Within RPBE, δ′-NbN (P63/mmc) is found to have a formation energy of -1.2 eV per atom. As measured, NbN (hexagonal) has a formation enthalpy of -55.9 kcal/mol (298 K).
CsCl-type CoTi was studied in LDA (remark: doubtful), where its formation energy equals -0.4 eV per atom. In the lab, it shows a formation enthalpy of -82.6 kJ/mol (298 K, direct synthesis calorimetry).
ReW3S2Se6 (Pm) was studied in PBE+D3(BJ), where its formation energy equals -0.5 eV per atom.
Within PET-OMat-S (machine-learned potential), MnLiSb2 (P4/nmm) is found to have a formation energy of -0.1 eV per atom.
Ga3As2Sb (Cm) was studied in r2SCAN, where its formation energy equals -0.4 eV per atom.
Within PBE, ordered LiTa0.5Nb0.5O3 (Cm) is found to have a formation energy of -2.6 eV per atom.
Within TPSS, ZrSeTe (P63mc) (remark: doubtful: it includes the strain energy of another functional's geometry) is found to have a formation energy of -1.0 eV per atom.
SnSSe (I2_12_12_1) was studied in MACE-MPA-0+D3(BJ) (machine-learned potential), where its formation energy equals -0.4 eV per atom.
Within LDA, ordered AlP0.5As0.5 (R3m) is found to have a formation energy of -0.6 eV per atom.
Within PET-OMat-S (machine-learned potential), W3MoS8 (P-6m2) (remark: doubtful: it includes the strain energy of another functional's geometry) is found to have a formation energy of -0.8 eV per atom.
HfSnO4 (Cmmm) was studied in PW91, where its formation energy equals -2.5 eV per atom.
Within optB86b-vdW, ReSSe (P-6m2) (remark: doubtful: it includes the strain energy of another functional's geometry) is found to have a formation energy of -0.2 eV per atom.
Within PBE, In2MgGeO6 (P-6m2) is found to have a formation energy of -1.7 eV per atom.
Within LDA, Ge2BiSb3S8 (Cm) (remark: doubtful: it includes the strain energy of another functional's geometry) is found to have a formation energy of -0.3 eV per atom.
Within PW91, monoclinic HfO2 (P21/c) is found to have a formation energy of -3.7 eV per atom. Experiment gives it a formation enthalpy of -1140 kJ/mol, or -3.93 eV/atom (monoclinic, 298 K).
ordered In0.25Ga0.75Se0.75S0.25 (P3m1) was studied in PBE+D3(BJ), where its formation energy equals -0.6 eV per atom.
CuCo (P2/m) was studied in PBEsol, where its formation energy equals 0.1 eV per atom.
Pd3GaBiS2 (R-3m) was studied in PBE, where its formation energy equals -0.3 eV per atom.
Within MACE-MPA-0 (machine-learned potential), CoPb2Se2Te (P3m1) is found to have a formation energy of -0.2 eV per atom.
ZnLiAgS2 (I-4m2) was studied in PBEsol, where its formation energy equals -0.5 eV per atom.
Within LDA, antiperovskite InSc3N is found to have a formation energy of -1.4 eV per atom.
AlPd2Ti2P (R3m) was studied in r2SCAN, where its formation energy equals -0.7 eV per atom.
Within PBE, Ir2Si3 (P-3m1) is found to have a formation energy of -0.4 eV per atom.
Within PBEsol, Cu2Ni2Al (R-3m) is found to have a formation energy of -0.1 eV per atom.
Within PET-MAD-S 1.6 (machine-learned potential), Sn3Zn2HgP6 (P-4m2) is found to have a formation energy of -0.2 eV per atom.
Os2N3F3 (C2) was studied in PBE (remark: doubtful: it includes the strain energy of another functional's geometry), where its formation energy equals -0.4 eV per atom.
Sn2Si3CGe4 (R3m) was studied in LAK, where its formation energy equals 0.3 eV per atom.
BiSb3SeTe5 (R3m) was studied in PET-MAD-S 1.6+D3(BJ) (machine-learned potential), where its formation energy equals -0.2 eV per atom.
NiBaSTe (Pmm2) was studied in PBEsol, where its formation energy equals -1.0 eV per atom.
LiNbO3-type MgSiO3 was studied in MACE-MPA-0 (machine-learned potential), where its formation energy equals -2.7 eV per atom. Experiment gives MgSiO3 (enstatite, Pbca) a formation enthalpy of -1548.9 kJ/mol (298 K).
Within PBE, SnPd2Ag (F-43m) is found to have a formation energy of -0.3 eV per atom.
MgO was studied in LDA, where its formation energy equals -3.1 eV per atom. Measurements on it find a formation enthalpy of -601.7 kJ/mol (NaCl type, 298 K).